Compound & Symmetry & Case & Theory & Remark & Result & measured \\
\hline
Ca$_2$Sn$_2$SiGeO$_{10}$ & #5 & - & rigid-ion Morse (force field) & - & shear modulus (VRH average) 45.56 GPa; isotropic Young's modulus in the Voigt–Reuss–Hill (VRH) scheme 120.7 GPa; ω$_{max}$(Γ) of the simulation cell 933.8 cm-1; enthalpy of mixing ΔH$_{mix}$ from the C2/c end members CaSnSiO$_5$ and CaSnGeO$_5$ 3.582 meV atom⁻¹; ν$_H$ 0.325; v$_L$ (polycrystal) 6.131 km/s & - \\
cadmium chromium selenide (CdCr$_2$Se$_4$) & #141 & titanium at the chromium position, sublattice concentration 1/8 & r²SCAN & - & total spin magnetic moment of the cell 22 μB; largest on-site spin moment 3.206 μB & - \\
iridium cobalt silicide IrCoSi$_2$ & #4 & - & GGA-PBEsol & - & bulk modulus B 260 GPa & - \\
ZrTiO4 & Pc & (010) surface, 14.8 Å film & SevenNet-0 (machine-learned potential) & - & surface energy γ 0.98 J m-2 & - \\
VMoN2 & P63/mmc & neutral Mo vacancy, 32-atom cell, from the pure elements & GGA-PBE & doubtful: it includes the strain energy of another functional's geometry & E$_{form}$ 1.71 eV & - \\
C15 HfZn2 & Fd-3m & neutral Hf vacancy, 24-atom cell, Zn-rich & GGA-PBEsol & - & E$_{form}$ 0.99 eV & - \\
sodium lithium oxide NaLiO$_4$ & #10 & (110) facet, 5.1 Å thick film & GGA-PBEsol & - & surface energy γ 0.23 J m-2 & - \\
sillimanite (Al$_2$SiO$_5$) & - & cadmium at the aluminum position (6-fold site), sublattice concentration 1/8 & GGA-PBEsol & - & theoretical widest band gap in the vicinity of the Fermi level 4.290 eV; theoretical ε(lowest unoccupied) − ε(highest occupied) 0.000 eV & undoped Al2SiO5 (Pnma): band gap = 9.1 eV (single crystal, XPS valence edge plus core-level electron energy loss onset) \\
yttrium scandium nitride YSc$_5$N$_6$ & #10 & - & r²SCAN & - & hole conductivity effective mass (directional harmonic mean) 0.350 m0 & - \\
H$_2$Zn$_4$AsPO$_{10}$ & #1 & - & DFT-LDA & - & electron effective mass m* 0.40 m0 & - \\
wurtzite H$_4$NF & - & neutral missing hydrogen atom (site 2 of 2), relative to the pure elements, supercell of 36 atoms & SevenNet-0 (machine-learned potential) & - & E$_{form}$ 3.00 eV & - \\
Ti$_2$ZrCN$_2$ & #156 & - & PET-OMat-S (machine-learned potential) & - & shear modulus (VRH average) 155.8 GPa; isotropic Young's modulus in the Voigt–Reuss–Hill (VRH) scheme 386.6 GPa; elastic stiffness coefficient c$_{11}$ 448.5 GPa; elastic stiffness coefficient c$_{12}$ 141.8 GPa; elastic stiffness coefficient c$_{13}$ 154.5 GPa; elastic stiffness coefficient c$_{33}$ 437.6 GPa & - \\